First-principles data

At the DFT-PBE level, the (100) facet of Y2Si3N4O3 [P-421m] (7.6 Å thin film) shows a calculated band gap of 1.41 eV. At the HSEsol level, the (11-20) facet of Al2CO [P-6m2] (6.9 Å thin film) shows a calculated band gap of 3.27 eV. At the DFT (LDA) level, V2MgO6 [C2/m] shows a calculated band gap of 2.46 eV. At the DFT-PBE level, the (100) facet of GeSi3 [Fmm2] (slab thickness 9.7 Å, H-passivated) shows a calculated band gap of 0.98 eV. According to DFT-PBEsol, the (100) facet of Zr5CN4 [C2/m] (18.7 Å thin film) has a calculated band gap of 0.00 eV. According to DFT-PBE, SnInTi6 [P-6m2] has a calculated band gap of 0.00 eV. At the DFT (LDA) level, SrBa3Cl8 [Pm-3m] shows a calculated band gap of 5.29 eV. At the HSEsol level, a two-dimensional (2D) nanosheet of AlBN2 shows a calculated band gap of 4.61 eV. At the DFT-PBEsol level, a (110) film of TlI (about 15 Å thick, with In for the outermost Tl) shows a calculated band gap of 0.91 eV. At the DFT-r2SCAN level, the (11-20) facet of LiSbO3 [R-3] (7.8 Å thin film) shows a calculated band gap of 2.72 eV. At the DFT-PBE level, ZnBa2TeO6 [Fm-3m] shows a calculated band gap of 0.00 eV. Measurements on ZnBa2TeO6 (12-layer polytype, R-3m) find a band gap of 3.52 eV (powder, UV-visible absorption). According to HSEsol, WSTe [P63mc] has a calculated band gap of 0.88 eV. At the PBE0 level, LaYCl6 [P-6] shows a calculated band gap of 6.35 eV. According to DFT-PBE, Zr2HO3 [Pn-3m] has a calculated band gap of 0.00 eV. At the DFT-PBEsol level, the (11-20) surface of TlBiSeTe [R3m] (8.7 Å film) shows a calculated band gap of 0.79 eV. According to PBE+D3, a sheet of BiSbSe2Te [C2/m] (2 layers) has a calculated band gap of 0.55 eV. As measured, bulk BiSbSe2Te (alloy, R-3m) has a band gap of 0.26 eV (5 K, onset of infrared transmittance). At the DFT-r2SCAN level, vacancy-ordered double perovskite SnCs2Cl6 shows a calculated band gap of 3.09 eV. In the lab, it shows a band gap of 3.9 eV (vacancy-ordered double perovskite). At the DFT (LDA) level, CdHgTe2 [P3m1] shows a calculated band gap of 0.00 eV. According to HSE06@PBE, the (11-20) surface of SnSi5 [P3m1] (6.0 Å film, hydrogen-capped) has a calculated band gap of 2.10 eV. According to DFT (LDA), the (100) facet of WHfO4 [P-1] (10.0 Å thin film) (remark: doubtful: the gap is so narrow that the bands may be crossed or inverted) has a calculated band gap of 0.05 eV. According to HSE06@PBE, ZnCd3Cl6Br2 [P3m1] has a calculated band gap of 3.98 eV. According to HSE06@PBE, BiSb3Se2Te4 [Pm] has a calculated band gap of 0.43 eV. At the DFT-HSE06 level, the (11-20) facet of CrAgTe2 [P-3m1] (8.3 Å thin film) shows a calculated band gap of 0.00 eV. According to DFT-HSE06, a thin film exposing the (010) face of Hg2CdTe3 (slab thickness ca. 14 Å, Miller indices {110} in the underlying cubic lattice, S substitution at the outermost Te positions) has a calculated band gap of 0.83 eV. At the PBE+D3(BJ) level, the (010) facet of SnGe5 [Imm2] (slab thickness 12.4 Å, H-passivated) shows a calculated band gap of 0.26 eV. According to DFT-PBE, TiVSiGe [Cm] has a calculated band gap of 0.00 eV. According to HSE06@PBE, the (100) facet of Zn2CdS2Se [I-4m2] (9.9 Å thin film) has a calculated band gap of 2.71 eV. At the DFT-HSE06 level, the (100) facet of CuBiSeO [P4/nmm] (9.7 Å thin film) shows a calculated band gap of 0.71 eV. In experiments on bulk CuBiSeO (ZrSiCuAs type, P4/nmm), the band gap is 0.8 eV (approximate). At the DFT-HSE06 level, the (010) facet of VSrN2 [P21/c] (11.0 Å thin film) shows a calculated band gap of 0.00 eV. At the DFT-HSE06 level, Al2Ga2PAs3 [Amm2] shows a calculated band gap of 1.91 eV. At the DFT-PBE level, the (0001) surface of covellite CuS [P63/mmc] (13.7 Å film) shows a calculated band gap of 0.00 eV. At the PBE0 level, TiHfO4 [I41/a] shows a calculated band gap of 5.67 eV. Experimentally, TiHfO4 (orthorhombic, Pbcn) has an optical gap of 3.42 eV (nanostructure, nanocrystalline sputtered film, allowed indirect transition, optical transmission).